r²SCAN run on Ti2Ta3Mo4 (P-3m1) finished: ΔEf = -0.12 eV per atom
r2SCAN+U run on lutetium manganite (LuMnO3) (Pnma) finished: calculated direct band gap = 0.56 eV; vs measured: LuMnO3 (P63cm): smallest direct gap = 1.5 eV (film, direct Tauc plot)
r²SCAN run on Ba4Au3Ga (Pmm2) finished: G-modulus = 11 GPa, Young's modulus E = 30 GPa
HSE run on LaAsTe (Pnma) finished: calculated direct band gap = 0.46 eV
r²SCAN run on Ba3SrMg4F16 (Cm) finished: aa component of the lattice thermal conductivity tensor at room temperature (BTE with r2SCAN force constants) = 1.14 W m⁻¹ K⁻¹, component of the lattice thermal conductivity tensor along b at room temperature (DFT-r2SCAN, BTE) = 1.34 W m⁻¹ K⁻¹, r2SCAN BTE lattice thermal conductivity along c at room temperature = 1.31 W m⁻¹ K⁻¹, Λ at κ_cum/κL = 0.5 (r2SCAN phonon BTE, 300 K) = 7.6 nm, Tr(κL)/3 of the isotopically pure material at room temperature (BTE, r2SCAN functional) = 1.23 W m⁻¹ K⁻¹, τ_4ph⁻¹/τ_tot⁻¹ for heat-carrying modes (r2SCAN-BTE, T = 300 K) = 19.0 %
HSE run on Tl2Sn2S3 (C2/c) finished: magnetic moment = 0.00 μB per atom
r2SCAN+U run on YCr(BO3)2 (R-3) finished: D_calc = 4.21 g/cm³, decomposition energy (negative if stable) = 14 meV per atom
r²SCAN run on BaZn2(BO3)2 (P2_12_12_1) finished: ΔEf = -2.44 eV per atom
HSE06 with spin-orbit coupling run on Sn3Se2S2 (C2/m) finished: E_inv (HSE06, negative for inverted bands) = 1.04 eV, bandgap calculated using HSE06 with SOC = 0.53 eV, HSE06 topological band gap = 0.00 eV
G0W0 with the Bethe-Salpeter equation (from r2SCAN) run on aluminium monosulfide (AlS) (R3m) (remark: estimated for the indirect exciton, with the direct one at 3.36 eV) finished: calculated optical energy gap from BSE on top of G0W0 = 2.29 eV
linear response in r2SCAN run on CuAl2Se4 (I-4), spin-orbit: if heavy finished: r2SCAN electron-phonon coupling constant λ including any spin-orbit correction = 0.543
r²SCAN run on TiIr3Al2 (P-3m1), (10-12) surface finished: surface energy γ = 1.83 J/m2
r²SCAN run on KLaI4 (P2/c) finished: G-modulus = 3 GPa, Young's modulus E = 8 GPa
r²SCAN run on Ba2CuGa (R3m) finished: second-highest principal plasma energy divided by the highest = 1, solar absorptance αs (flat surface) = 39 %, light transmittance τv of a layer of thickness 10 nm under daylight illumination = 52 %, plasmonic FOM (−Re ε/Im ε) at 633 nm = 1.20, spectral reflectance at 633 nm = 66 %, polarization contrast in reflectance at 633 nm = 32 points
r2SCAN+D4 run on As2Se (P-3m1) finished: bulk modulus B = 37 GPa
Ziman's formula (on r2SCAN's electron-phonon coupling, with PBEsol's spin-orbit correction) run on CaLuHg6 (P-6m2) finished: phonon-limited TCR at room temperature = 0.337 % per K